Relaxed structures from a DFT study of Cu on B's site in BP (F-43m)

They can include metastable forms and reference structures, such as a clean host or a free molecule. Learned potentials proposed many of the starting structures, and made any amorphous part.

A periodic cell (B26CuP27, charge -2), relaxed in DD-RSH-CAM with forces of up to 0.18 eV/Å left:
54
Lattice="-6.8043 0 6.8043 0 6.8043 6.8043 -6.8043 6.8043 0" pbc="T T T"
P -3.401 3.404 3.394
P -5.674 5.675 3.385
P -7.933 7.935 3.385
B -9.074 4.534 4.544
B -4.54 4.542 4.54
B -6.803 6.806 4.541
B -9.067 9.069 4.54
B -4.533 9.076 4.544
P -5.67 3.395 5.667
P -7.939 5.67 5.667
P -3.391 5.671 5.667
P -10.216 7.939 5.667
P -5.668 7.941 5.668
P -7.938 10.217 5.667
B -6.802 4.536 6.81
B -9.074 6.807 6.81
B -4.533 6.803 6.81
B -11.317 9.099 6.832
B -6.806 9.075 6.81
B -9.095 11.315 6.833
P -7.932 3.389 7.931
P -10.22 5.677 7.932
P -5.668 5.67 7.938
P -7.939 7.94 7.939
P -3.387 7.934 7.931
P -10.207 10.207 7.922
P -5.675 10.221 7.931
P -12.395 8.022 8.016
P -8.017 12.393 8.016
B -9.067 4.542 9.069
B -11.325 6.827 9.096
B -6.804 6.805 9.081
B -13.586 9.089 9.094
B -9.073 9.075 9.084
B -4.54 9.069 9.069
B -11.339 11.34 9.084
B -6.825 11.326 9.094
B -9.087 13.587 9.096
P -7.937 5.673 10.214
P -10.205 7.924 10.206
P -5.67 7.938 10.213
P -12.489 10.209 10.207
P -7.922 10.206 10.207
P -10.207 12.491 10.207
B -9.091 6.833 11.328
B -6.829 9.092 11.33
B -13.582 11.323 11.33
B -11.321 13.582 11.328
P -8.022 8.026 12.387
P -12.39 12.389 12.388
P -10.206 10.208 12.488
Cu -6.804 6.805 13.59
B -9.082 9.085 13.588
B -11.33 11.33 13.589

A periodic cell (B26CuP27, charge -1, net moment 1 μB), relaxed in DD-RSH-CAM with forces of up to 0.24 eV/Å left:
54
Lattice="-6.8043 0 6.8043 0 6.8043 6.8043 -6.8043 6.8043 0" pbc="T T T"
B -6.802 4.519 2.298
B -9.085 6.805 2.297
B -4.521 6.806 2.298
B -6.804 9.091 2.299
P -3.401 3.403 3.399
P -5.669 5.67 3.41
P -7.938 7.939 3.41
B -9.072 4.535 4.542
B -6.803 6.805 4.55
B -4.535 9.075 4.542
B -4.532 4.536 4.551
B -9.074 9.075 4.551
P -5.679 3.397 5.666
P -7.94 5.669 5.67
P -3.393 5.681 5.667
P -10.214 7.929 5.667
P -5.667 7.941 5.67
P -7.928 10.213 5.667
B -6.805 4.535 6.812
B -9.075 6.803 6.812
B -4.532 6.807 6.812
B -11.345 9.071 6.809
B -6.802 9.075 6.812
B -9.066 11.344 6.809
P -7.94 3.396 7.93
P -10.216 5.669 7.93
P -5.67 5.672 7.933
P -7.937 7.937 7.934
P -3.391 7.941 7.93
P -10.205 10.207 7.934
P -5.667 10.214 7.93
P -12.414 8.006 8.066
P -7.996 12.409 8.065
B -9.07 4.54 9.074
B -4.537 4.539 9.076
B -6.803 6.805 9.076
B -9.069 9.071 9.076
B -4.537 9.07 9.074
P -7.935 5.673 10.206
P -10.207 7.931 10.203
P -5.671 7.937 10.206
P -12.482 10.206 10.202
P -7.929 10.209 10.202
P -10.204 12.483 10.202
B -9.094 6.825 11.315
B -6.822 9.098 11.315
B -13.589 11.316 11.315
B -11.317 13.589 11.315
P -8.043 8.053 12.367
P -12.368 12.361 12.367
P -10.205 10.207 12.483
Cu -6.802 6.806 13.555
B -9.089 9.093 13.59
B -11.322 11.321 13.59

A periodic cell (B26CuP27, net moment 2 μB), relaxed in DD-RSH-CAM with forces of up to 0.20 eV/Å left:
54
Lattice="-6.8043 0 6.8043 0 6.8043 6.8043 -6.8043 6.8043 0" pbc="T T T"
B -2.305 2.309 0.009
B -4.498 4.498 0.009
B -2.279 0.008 2.278
B -4.542 2.263 2.285
B -0.004 2.285 2.279
B -6.798 4.522 2.279
B -2.261 4.544 2.285
B -4.524 6.798 2.278
P -3.401 3.403 3.402
P -5.673 5.674 3.397
P -7.934 7.937 3.396
B -6.819 2.294 4.529
B -9.07 4.538 4.541
B -4.538 4.541 4.539
B -11.319 6.793 4.53
B -6.804 6.805 4.54
B -2.288 6.817 4.53
B -9.069 9.07 4.539
B -4.537 9.072 4.541
B -6.788 11.317 4.529
P -5.678 3.412 5.664
P -7.937 5.673 5.667
P -3.408 5.679 5.665
P -10.2 7.932 5.665
P -5.67 7.938 5.667
P -7.93 10.199 5.664
B -4.519 2.289 6.787
B -6.805 4.543 6.812
B -2.285 4.518 6.787
B -9.068 6.804 6.812
B -4.539 6.807 6.812
B -6.803 9.068 6.812
P -7.942 3.412 7.935
P -10.199 5.667 7.935
P -5.672 5.675 7.939
P -7.935 7.936 7.939
P -3.408 7.944 7.935
P -10.206 10.207 7.939
P -5.666 10.199 7.935
P -12.376 8.043 8.037
P -8.035 12.372 8.037
B -4.538 4.539 9.077
B -6.803 6.805 9.086
B -9.069 9.072 9.077
P -7.93 5.677 10.221
P -10.209 7.938 10.202
P -5.677 7.934 10.22
P -12.477 10.203 10.201
P -7.934 10.212 10.202
P -10.203 12.477 10.203
P -8.081 8.091 12.397
P -12.331 12.324 12.397
P -10.206 10.208 12.476
Cu -6.804 6.805 13.527

A periodic cell (B26CuP27), relaxed in DD-RSH-CAM:
54
Lattice="-6.8043 0 6.8043 0 6.8043 6.8043 -6.8043 6.8043 0" pbc="T T T"
B -4.534 2.266 2.27
B -0.013 2.285 2.298
B -6.79 4.522 2.298
B -9.076 6.816 2.293
B -4.531 6.795 2.293
P -3.402 3.403 3.403
P -5.665 5.667 3.427
P -7.942 7.943 3.428
B -9.074 4.535 4.538
B -4.529 4.532 4.558
B -6.804 6.805 4.554
B -9.079 9.079 4.557
P -5.688 3.399 5.665
P -7.943 5.668 5.672
P -3.392 5.689 5.667
P -10.215 7.922 5.667
P -5.664 7.942 5.672
P -7.919 10.212 5.665
B -4.569 2.24 6.782
B -6.807 4.537 6.811
B -2.234 4.566 6.782
B -9.077 6.802 6.812
B -4.53 6.809 6.812
B -6.8 9.074 6.811
P -7.944 3.4 7.93
P -10.217 5.666 7.929
P -5.67 5.673 7.931
P -7.938 7.937 7.931
P -3.39 7.944 7.929
P -5.663 10.211 7.93
P -10.206 10.208 7.953
P -12.432 7.998 8.096
P -7.98 12.417 8.096
B -9.073 4.54 9.074
B -4.54 4.542 9.072
B -6.804 6.806 9.071
B -9.067 9.069 9.072
P -7.935 5.674 10.203
P -10.205 7.936 10.205
P -5.673 7.937 10.203
P -12.48 10.207 10.204
P -7.932 10.208 10.204
P -10.207 12.479 10.205
B -9.092 6.82 11.307
B -11.338 9.076 11.342
B -6.82 9.099 11.305
B -13.592 11.316 11.305
B -11.319 13.595 11.307
P -8.042 8.059 12.371
P -12.37 12.356 12.371
P -10.206 10.207 12.485
Cu -6.804 6.805 13.547
B -9.09 9.097 13.587
B -11.322 11.318 13.587
